Computed values

compound; symmetry; case; theory; remark; result; expt.
intermetallic TaTiRu2Co2; Imm2, No. 44; biaxially strained by -1.5% in the (010) plane; rev-vdW-DF2; -; "average DOS within approximately ±0.2 eV of the Fermi level 1.234 states/eV per atom; strain energy Es 7.779 meV per atom; average in-plane stress (tensile positive) -6.112 GPa"; -
HgZnMg2STe3; Pmm2, No. 25; biaxially strained by -1% in the (001) plane; LDA; -; computed lowest direct bandgap 0.633 eV; -
Ba2HfMnO6; P4/mmm; -; LDA; "not the ground state; doubtful"; "average DOS within approximately ±0.2 eV of the Fermi level 0.265 states/eV per atom; spin polarization near EF 97.46 %"; -
indium aluminum phosphide (In2AlP3); P3m1, No. 156; -; GFN1-xTB (tight binding); -; atomic volume 24.6 Å^3/atom; -
ZnGeO2; P4/nmm, No. 129; -; rVV10; -; "crystal density 4.996 g/cm3; average nearest-neighbor distance 2.042 angstrom; a-axis length 3.834 angstrom; lattice parameter c 7.690 angstrom; avg. NN distance at the Zn site (4 neighbors) 2.004 angstrom"; -
platinum palladium germanide (PtPdGe); I-4m2, No. 119; -; PET-OMat-S (machine-learned potential); -; "Hill-averaged shear modulus GH 38.89 GPa; Hill Young's modulus EH 107.7 GPa; elastic stiffness coefficient c11 194.7 GPa; elastic stiffness coefficient c12 148.8 GPa; elastic stiffness coefficient c13 136.1 GPa; elastic stiffness coefficient c33 172.2 GPa"; -
yttrium aluminum oxide (YAlO3); R32, No. 155; -; LDA; -; atomic volume 11.0 Å^3/atom; YAlO3 (P63/mmc): volume = 12.34 Å³/atom (diffraction)
indium scandium nitride (InScN2); P3m1, No. 156; -; PBE; -; average electron effective mass 0.21 m0; -
AlB3P4; P-43m, No. 215; -; PBEsol; -; lowest Γ-point phonon frequency excluding acoustic modes (imaginary reported as negative) 208.7 cm⁻¹; -
lithium chromium oxide (LiCr3O8); Pnnm, No. 58; treated as non-magnetic; r²SCAN; -; atomic volume 11.4 Å^3/atom; -
rhombohedral GaLaO3; -; R3c starting geometry; PBE; -; ΔEf -2.64 eV per atom; -
Ga3SbS4; I4/mmm, No. 139; biaxially strained by -1.5% in the (001) plane; r²SCAN; -; "a-axis length 5.348 angstrom; lattice parameter c 10.85 angstrom; crystal density 4.915 g/cm3; average nearest-neighbor distance 2.670 angstrom; distance from sulfur to the closest atom in its first coordination shell 2.664 angstrom; longest S bond length in the first coordination shell 2.760 angstrom"; -
intermetallic MnCo3; Pm-3m, No. 221; -; LDA; doubtful; magnetization M 0.36 μB per atom; Co0.75Mn0.25 (alloy, Fm-3m): saturation moment per atom = 0.5 μB (magnetisation)
K; Im-3m; at 4 GPa; r²SCAN; -; atomic volume 47.3 Å^3/atom; K (Im-3m) at ambient pressure: volume = 72.23 Å³/atom (78 K, diffraction)
Li2InPb; P63/mmc; -; PET-OMat-S (machine-learned potential); -; "elastic stiffness coefficient c11 41.98 GPa; elastic stiffness coefficient c12 48.46 GPa; elastic stiffness coefficient c13 -0.53 GPa; elastic stiffness coefficient c33 50.02 GPa; elastic stiffness coefficient c44 7.00 GPa"; -
hcp Co; P6_3/mmc, No. 194; -; optB88-vdW; -; "average DOS within approximately ±0.2 eV of the Fermi level 0.900 states/eV per atom; spin polarization near EF -64.86 %; largest atomic spin magnetic moment 1.585 μB"; ordered moment = 1.71 μB (powder, for Co)
hafnium chromium nitride (HfCrN); Cmmm, No. 65; -; PBE; -; "crystal density 10.82 g/cm3; average nearest-neighbor distance 2.050 angstrom; a-axis length 6.457 angstrom; b lattice parameter 7.708 angstrom; lattice parameter c 3.017 angstrom; avg. NN distance at the Cr site (3 neighbors) 1.966 angstrom"; -
magnesium cadmium zinc oxide (Mg3CdZn2O6); Cm, No. 8; biaxially strained by -1% in the (001) plane; SevenNet-0 (machine-learned potential); -; "strain energy Es 1.269 meV per atom; average in-plane stress (tensile positive) -1.554 GPa"; -
ReSSe; P-6m2, No. 187; constrained to the WSSe lattice; PBE+D3(BJ); -; magnetization M 0.06 μB per atom; -
NaLaVO4; I4mm; -; PET-OMat-S (machine-learned potential); -; elastic stiffness coefficient c44 52.70 GPa; -
Nb4C2PS; P-6m2, No. 187; -; SevenNet-l3i5 (machine-learned potential); -; atomic volume 13.9 Å^3/atom; -
WC-type WN; -; -; PET-OMAD-S (machine-learned potential); -; atomic volume 10.1 Å^3/atom; volume = 10.23 Å³/atom (diffraction)
PbGePAs; R3m, No. 160; -; PBE+D3(BJ); doubtful; direction-averaged hole mass mh (harmonic mean) 0.402 m0; -
luzonite AlGa3As4; -; -; r²SCAN; -; direction-averaged hole mass mh (harmonic mean) 0.159 m0; -